crystal; symmetry; case; theory; remark; result; experiment
TiNi3; R-3m, #166; -; revTPSS; -; electronic DOS in a window of about ±0.4 eV centered on the Fermi energy 0.358 states/eV per atom; -
Pt4CuZn3; I4/mmm, #139; -; PET-OMat-S (machine-learned potential); -; average volume per atom 14.4 Å³ per atom; -
TiW3S7Te; P3m1, #156; -; PBEsol+SOC; -; calculated E_gap 0.00 eV; -
Sc4ZrO; C2/c, #15; -; r2SCAN meta-GGA; -; formation energy per atom -1.08 eV/atom; -
MoRh3Al2; P4/mmm, #123; -; HSE06 hybrid DFT; without LO-TO splitting; highest Γ-point phonon frequency 396 1/cm; -
LiLa2RuO6; P21/c; -; r2SCAN meta-GGA; -; calculated E_gap 0.99 eV; -
sulphur; C2/m, #12; -; GW (G0W0@HSE06); -; calculated minimum direct band gap 2.446 eV; -
BaTiAs2; P63/mmc; on the lattice of BaHfAs2; DFT-LDA; -; electronic DOS in a window of about ±0.2 eV centered on the Fermi energy 0.315 states/eV per atom; -
VO2; Fm-3m; -; WC; -; calculated E_gap 0.00 eV; VO2 (monoclinic): band gap = 0.7 eV (semiconducting phase below 67 C)
VPt3; Pm-3m; +3% biaxial strain in the (001) plane, other dimensions held; DFT (PBEsol); -; "electronic DOS in a window of about ±0.2 eV centered on the Fermi energy 1.172 states/eV per atom; spin polarization near the Fermi level 74.70 %; highest spin moment of any atom 1.440 μ_B; mean biaxial stress (tension positive) 15.33 GPa"; unstrained VPt3 (phase not stated): ordered moment = 1 μB (for V, 1.7 K, atomically ordered)
Hf4Ag3AuCu16; P-43m; at 1.5 GPa; r2SCAN meta-GGA; -; average volume per atom 13.5 Å³ per atom; -
Fe2PtPd3Ir2; Pmmm, #47; at the lattice parameters of Fe2PtPd3Ni2; r2SCAN meta-GGA; -; "mean nearest-neighbor separation 2.645 angstrom; average nearest-neighbor distance at the 12-coordinate Ir site 2.664 angstrom"; -
RuCoNi2Si8; R-3m, #166; external pressure of 12 GPa; r2SCAN meta-GGA; -; average volume per atom 12.5 Å³ per atom; -
In2Ga2PSb3; P3m1; on the lattice of In2Ga2AsSb3; r2SCAN meta-GGA; -; bulk modulus K 45 GPa; -
Mn4CoPtNi4; P4/m, #83; (001)-plane biaxial strain: +3%, cell clamped out of plane; optB86b-vdW; not the ground state; net spin moment 1.70 μB per atom; -
PbZnSe2; P4/mmm, #123; -; SOGGA; -; average volume per atom 23.4 Å³ per atom; -
B20 cobalt monogermanide; P213, #198; (111)-plane biaxial strain: -0.75%; r2SCAN meta-GGA; -; average volume per atom 11.9 Å³ per atom; -
LuRhH6; R-3m, #166; -; DD-RSH-CAM; -; calculated E_gap 1.75 eV; -
cubic calcium metasilicate perovskite; Pm-3m, #221; -; TASK; -; electron effective mass 0.41 m0; -
Mo10CuNiAl4; I-42m, #121; -; r2SCAN meta-GGA; -; electronic DOS in a window of about ±0.4 eV centered on the Fermi energy 0.601 states/eV per atom; -
delafossite silver indium oxide; R-3m, #166; (11-20)-plane biaxial strain: -1%; HSE06 hybrid DFT; -; average volume per atom 14.7 Å³ per atom; unstrained AgInO2 (R-3m): volume = 14.63 Å³/atom (diffraction)
Cd4ScAlO7; P63/mmc, #194; -; HSE06 hybrid DFT; -; calculated E_gap 1.74 eV; -
Nb2FeIr; P4/mmm, #123; -; MACE-MPA-0 (machine-learned potential); -; formation energy per atom -0.18 eV/atom; -
LiTlBr2Cl2; Cm; -; B1WC; -; calculated minimum direct band gap 2.650 eV; -
AlVO3; C2/m; spins parallel; HSE06 hybrid DFT; -; net spin moment 0.40 μB per atom; -
Sc2Ti2BiSb; I4mm, #107; -; SevenNet-l3i5 (machine-learned potential); -; formation energy per atom -0.56 eV/atom; -
V11Co; Immm, #71; ε_[001] = +2.4%, uniaxial; r2SCAN meta-GGA; -; average volume per atom 12.9 Å³ per atom; -
δ-gallium(II) selenide; -; -; r2SCAN+D3(BJ); -; calculated minimum direct band gap 1.481 eV; GaSe (P63mc): band gap = 2.3 eV (film, 3 layers, 77 K, scanning tunnelling spectroscopy)
MgCdZnSe3; Imm2, #44; -; DFT (PBEsol); -; bulk modulus K 55 GPa; -
BaPbHgO2Cl2; Cm, #8; -; r2SCAN meta-GGA; -; bulk modulus K 36 GPa; -
PtNO2F6; Cmmm; +1.6% uniaxial strain along [010]; r2SCAN+D3(BJ); -; average volume per atom 12.5 Å³ per atom; -
TaNb5C6; Amm2; -; DFT (PBEsol); -; formation energy per atom -0.22 eV/atom; -